DFT results

GGA-PBE predicts that SnGe [F-43m] has a shear modulus (Hill average) of 29.18 GPa, a Young's modulus (Hill average) of 71.79 GPa, an elastic constant C11 of 73.05 GPa, an elastic constant C12 of 29.98 GPa and an elastic constant C44 of 35.77 GPa.
PET-OMat-S (machine-learned potential) gives Al2PAs [Pmn21] a shear modulus (Hill average) of 43.59 GPa, a Young's modulus (Hill average) of 109.6 GPa, a Poisson's ratio (Hill average) of 0.257, a Vickers hardness (empirical estimate) of 6.581 GPa, a longitudinal speed of sound in a polycrystal of 6.666 km/s and a transverse speed of sound in a polycrystal of 3.813 km/s.
PET-MAD-S 1.6 (machine-learned potential) predicts that AlB4As5 [R3m] has a shear modulus (Hill average) of 87.92 GPa, a Young's modulus (Hill average) of 207.8 GPa, an elastic constant C11 of 223.9 GPa, an elastic constant C12 of 38.15 GPa, an elastic constant C13 of 45.15 GPa and an elastic constant C33 of 281.7 GPa.
When CdTe (F-43m) is measured, the shear modulus is 14.2 GPa. When CdTe (zincblende, F-43m) is measured, the Young's modulus is 37 GPa. bond-order (force field) predicts that wurtzite cadmium telluride [P63mc] has a shear modulus (Hill average) of 15.79 GPa, a Young's modulus (Hill average) of 41.47 GPa, an elastic constant C11 of 59.37 GPa, an elastic constant C12 of 27.84 GPa, an elastic constant C13 of 23.80 GPa and an elastic constant C33 of 63.43 GPa.
PBE+U gives cesium magnesium fluoride [Pm-3m] a shear modulus (Hill average) of 36.24 GPa, a Young's modulus (Hill average) of 91.18 GPa, an elastic constant C11 of 94.03 GPa, an elastic constant C12 of 47.25 GPa and an elastic constant C44 of 48.59 GPa.
PET-MAD-S 1.6 (machine-learned potential) predicts that Cd2SnF6 [Cmmm] has a shear modulus (Hill average) of 27.79 GPa, a Young's modulus (Hill average) of 76.16 GPa, a highest zone-centre vibration of the computed cell of 375.6 cm⁻¹, an energy relative to the I4/mmm order of -0.995 meV/atom, a Poisson's ratio (Hill average) of 0.370 and a longitudinal speed of sound in a polycrystal of 4.732 km/s.
GGA-PBEsol predicts that Hg4SSe2Te [P3m1] has a shear modulus (Hill average) of 12.83 GPa, a Young's modulus (Hill average) of 35.36 GPa, an elastic constant C11 of 65.86 GPa, an elastic constant C12 of 42.44 GPa, an elastic constant C13 of 35.02 GPa and an elastic constant C33 of 77.73 GPa.
MACE-MPA-0 (machine-learned potential) gives B2 MgLa [Pm-3m] a shear modulus (Hill average) of 22.78 GPa, a Young's modulus (Hill average) of 57.06 GPa, an elastic constant C11 of 54.11 GPa, an elastic constant C12 of 30.50 GPa, an elastic constant C44 of 35.31 GPa and a Poisson's ratio (Hill average) of 0.252.
MACE-MPA-0 (machine-learned potential) gives In2Ba3O6 [I4/mmm] a shear modulus (Hill average) of 34.56 GPa, a Young's modulus (Hill average) of 91.19 GPa, an elastic constant C11 of 121.5 GPa, an elastic constant C12 of 92.65 GPa, an elastic constant C13 of 49.15 GPa and an elastic constant C33 of 135.6 GPa.
r²SCAN predicts that NbAg3S4 [P-43m] has a shear modulus (Hill average) of 11.75 GPa, a Young's modulus (Hill average) of 30.47 GPa, an elastic constant C11 of 55.76 GPa, an elastic constant C12 of 9.56 GPa and an elastic constant C44 of 7.20 GPa.
SevenNet-0 (machine-learned potential) predicts that Hf2YKO6 [P4/mmm] has a shear modulus (Hill average) of 82.30 GPa, a Young's modulus (Hill average) of 212.7 GPa, an elastic constant C11 of 306.0 GPa, an elastic constant C12 of 79.58 GPa, an elastic constant C13 of 102.3 GPa and an elastic constant C33 of 362.2 GPa.
r²SCAN predicts that InScN2 [P4/mmm] has a shear modulus (Hill average) of 126.0 GPa, a Young's modulus (Hill average) of 311.8 GPa, an elastic constant C11 of 392.2 GPa, an elastic constant C12 of 76.29 GPa and an elastic constant C13 of 131.2 GPa.
PET-OMat-S (machine-learned potential) predicts that AlPrO2S [P4/mmm] has a shear modulus (Hill average) of 75.39 GPa, a Young's modulus (Hill average) of 191.7 GPa, an elastic constant C11 of 230.4 GPa, an elastic constant C12 of 171.1 GPa, an elastic constant C13 of 53.10 GPa and an elastic constant C33 of 255.2 GPa.
MACE-MPA-0 (machine-learned potential) predicts that CoFe4O5 [I4/mmm] has a shear modulus (Hill average) of 40.66 GPa, a Young's modulus (Hill average) of 113.6 GPa, an elastic constant C11 of 250.4 GPa, an elastic constant C12 of 124.7 GPa, an elastic constant C13 of 173.9 GPa and an elastic constant C33 of 201.9 GPa.
EAM (force field) predicts that WAg [Cmmm] (remark: doubtful: the cell is unstable against strain in DFT) has a shear modulus (Hill average) of 64.29 GPa and a Young's modulus (Hill average) of 174.8 GPa.
rigid-ion Morse (force field) predicts that Ti3Ca2BaO9 [Cmmm] has a shear modulus (Hill average) of 94.26 GPa, a Young's modulus (Hill average) of 239.0 GPa, a Poisson's ratio (Hill average) of 0.268, a longitudinal speed of sound in a polycrystal of 7.944 km/s, a transverse speed of sound in a polycrystal of 4.474 km/s and an elastic Debye temperature of 649.5 K.
PET-OMat-S (machine-learned potential) predicts that AlGa3InP5 [R3m] has a shear modulus (Hill average) of 43.56 GPa, a Young's modulus (Hill average) of 108.9 GPa, an elastic constant C11 of 135.9 GPa, an elastic constant C12 of 42.91 GPa, an elastic constant C13 of 35.70 GPa and an elastic constant C33 of 153.2 GPa.
PET-OMAD-S (machine-learned potential) predicts that SeSnO4 [Cmmm] has a shear modulus (Hill average) of 51.38 GPa, a Young's modulus (Hill average) of 140.2 GPa, a Poisson's ratio (Hill average) of 0.365, a longitudinal speed of sound in a polycrystal of 6.304 km/s, a transverse speed of sound in a polycrystal of 2.910 km/s and an elastic Debye temperature of 427.1 K.
PET-MAD-S 1.6 (machine-learned potential) predicts that ZnBa2H6 [I4/mmm] has a shear modulus (Hill average) of 30.11 GPa, a Young's modulus (Hill average) of 71.10 GPa, an elastic constant C11 of 79.15 GPa, an elastic constant C12 of 4.28 GPa, an elastic constant C13 of 25.89 GPa and an elastic constant C33 of 64.15 GPa.
Experiment gives LiCoO2 (R-3m) a shear modulus of 80 GPa (pulse-echo ultrasound) and a Young's modulus of 198 GPa (pulse-echo ultrasound). GGA-PBE predicts that HT-lithium cobalt oxide has a shear modulus (Hill average) of 88.73 GPa, a Young's modulus (Hill average) of 221.3 GPa, an elastic constant C11 of 338.2 GPa, an elastic constant C12 of 99.70 GPa and an elastic constant C13 of 65.70 GPa.
PET-OMat-S (machine-learned potential) predicts that Ni8NbTa3 [P3m1] has a shear modulus (Hill average) of 77.24 GPa, a Young's modulus (Hill average) of 206.8 GPa, an elastic constant C11 of 327.5 GPa, an elastic constant C12 of 156.3 GPa, an elastic constant C13 of 153.5 GPa and an elastic constant C33 of 344.2 GPa.
PET-MAD-S 1.6 (machine-learned potential) predicts that NaAuTe4 [P2/c] (remark: doubtful: it relaxed to a cell whose proportions differ from the given one's by over 8%) has a shear modulus (Hill average) of 8.60 GPa, a Young's modulus (Hill average) of 22.14 GPa, a Poisson's ratio (Hill average) of 0.288, a longitudinal speed of sound in a polycrystal of 2.191 km/s, a transverse speed of sound in a polycrystal of 1.196 km/s and an elastic Debye temperature of 123.0 K.
PET-OMAD-S (machine-learned potential) gives Ga2AlSbAs2 [I-4m2] a shear modulus (Hill average) of 33.20 GPa, a Young's modulus (Hill average) of 83.66 GPa, an elastic constant C11 of 108.2 GPa, an elastic constant C12 of 23.88 GPa, an elastic constant C13 of 43.46 GPa and an elastic constant C33 of 84.82 GPa.
PET-OMat-S+D3(BJ) (machine-learned potential) predicts that In3Sb3Se4Te5 [Cm] has a shear modulus (Hill average) of 16.07 GPa and a Young's modulus (Hill average) of 41.91 GPa.
CHGNet 0.3.0 (machine-learned potential) predicts that wurtzite AlP [P63mc] has a shear modulus (Hill average) of 8.27 GPa, a Young's modulus (Hill average) of 24.01 GPa, an elastic constant C11 of 95.43 GPa, an elastic constant C12 of 83.58 GPa, an elastic constant C13 of 70.03 GPa and an elastic constant C33 of 99.18 GPa.
GGA-PBEsol predicts that titanium difluoride [Fm-3m] has a shear modulus (Hill average) of 61.02 GPa, a Young's modulus (Hill average) of 157.4 GPa, a largest spin moment on one atom of 1.685 μB, a Poisson's ratio (Hill average) of 0.290, a longitudinal speed of sound in a polycrystal of 6.917 km/s and a transverse speed of sound in a polycrystal of 3.765 km/s.
PET-OMAD-S (machine-learned potential) predicts that GaNbC2 [P63mc] has a shear modulus (Hill average) of 57.26 GPa, a Young's modulus (Hill average) of 153.5 GPa, an elastic constant C11 of 266.0 GPa, an elastic constant C12 of 143.2 GPa, an elastic constant C13 of 95.22 GPa and an elastic constant C33 of 248.2 GPa.
GGA-PBEsol gives LaRbOSe [Pmm2] a shear modulus (Hill average) of 11.00 GPa, a Young's modulus (Hill average) of 29.19 GPa, a Poisson's ratio (Hill average) of 0.327, a longitudinal speed of sound in a polycrystal of 3.169 km/s and a transverse speed of sound in a polycrystal of 1.609 km/s.
MACE-MPA-0 (machine-learned potential) predicts that Sn2Au3Ag3 [Pm] has a shear modulus (Hill average) of 12.36 GPa, a Young's modulus (Hill average) of 35.16 GPa, a Poisson's ratio (Hill average) of 0.422, a longitudinal speed of sound in a polycrystal of 2.737 km/s, a transverse speed of sound in a polycrystal of 1.006 km/s and an elastic Debye temperature of 126.2 K.
GGA-PBE gives AlIn3Sb4 [P3m1] (remark: doubtful) a shear modulus (Hill average) of 19.86 GPa, a Young's modulus (Hill average) of 51.11 GPa, an elastic constant C11 of 67.98 GPa, an elastic constant C12 of 30.24 GPa, an elastic constant C13 of 20.40 GPa and an elastic constant C33 of 82.08 GPa.
PBE+D4 predicts that In3P2Sb [P3m1] has a shear modulus (Hill average) of 24.34 GPa, a Young's modulus (Hill average) of 63.50 GPa, an elastic constant C11 of 90.87 GPa, an elastic constant C12 of 38.12 GPa, an elastic constant C13 of 31.69 GPa and an elastic constant C33 of 102.0 GPa.
Experiment gives GaSb (F-43m) a shear modulus of 34.2 GPa (isotropic average of measured elastic constants), a Young's modulus of 76 GPa (cubic, 298 K), a C11 of 88.5 GPa (ZnS type, single crystal, adiabatic), a C12 of 40.23 GPa (single crystal, 300 K), a C44 of 43.2 GPa (zinc blende, 300 K) and a Poisson's ratio of 0.3 (sphalerite). DFT-LDA predicts that zinc-blende GaSb [F-43m] has a shear modulus (Hill average) of 33.49 GPa, a Young's modulus (Hill average) of 83.79 GPa, an elastic constant C11 of 87.39 GPa, an elastic constant C12 of 40.39 GPa, an elastic constant C44 of 42.47 GPa and a Poisson's ratio (Hill average) of 0.251.